crystal  symmetry  system  functional  result  experiment
ordered Ge₀.₅Si₀.₅S₂  I4̄, no. 82  B_Si center, on 1 of 5 sublattice sites  DFT-PBE  lattice constant a 5.641 Å; lattice constant c 8.922 Å; mean distance from the doped site to its 4 nearest neighbours 1.931 Å; change in volume per atom -2.845 %  -
ilmenite zinc metastannate  -  -  DFT-PBE  lattice constant a 5.367 Å; lattice constant c 14.27 Å; density 6.495 g/cm³; mean distance to the nearest neighbour 2.054 Å; shortest distance between two atoms 2.051 Å  a = 5.284, c = 14.091 Å (powder, X-ray diffraction)
Na₃CaYSe₄  P4̄3m, no. 215  Pb_Y center, on 1 of 4 sublattice sites  DFT-PBEsol  lattice constant a 6.502 Å; mean distance from the doped site to its 4 nearest neighbours 2.870 Å; change in volume per atom 0.970 %  -
Fe2CoMn  P4/mmm  -  DFT-PBEsol  lattice constant a 2.769 Å; lattice constant c 5.645 Å; density 8.650 g/cm³; mean distance to the nearest neighbour 2.412 Å; shortest distance between two atoms 2.410 Å  -
Na₄Li₂MnCl₈  I4/mmm, no. 139  Se_Cl center (next to 2 Li and 4 Na), on 1 of 16 sublattice sites  DFT-PBE  lattice constant a 7.903 Å; lattice constant c 11.07 Å; mean distance from the doped site to its 6 nearest neighbours 2.782 Å; change in volume per atom 1.999 %  -
CdSe (cadmium selenide)  P4/nmm, no. 129  -  PBE+D3(BJ)  lattice constant a 4.640 Å; lattice constant c 4.504 Å; density 6.554 g/cm³; mean distance to the nearest neighbour 2.730 Å; mean distance from Cd to its 4 nearest neighbours 2.730 Å  CdSe (P63mc): density 5.653 g/cm³
HfSnO₄  Cmmm, no. 65  subjected to +3% equibiaxial strain parallel to (001), a {001} plane of the underlying tetragonal lattice  DFT-PBEsol  lattice constant a 6.977 Å; lattice constant b 7.029 Å; lattice constant c 3.148 Å  -
NaFeAs  P4/nmm  -  DFT-PBEsol  lattice constant a 3.867 Å; lattice constant c 6.847 Å; density 4.987 g/cm³; mean distance to the nearest neighbour 2.526 Å; shortest distance between two atoms 2.313 Å  a = 3.955, c = 7.052 Å (298 K, powder X-ray diffraction)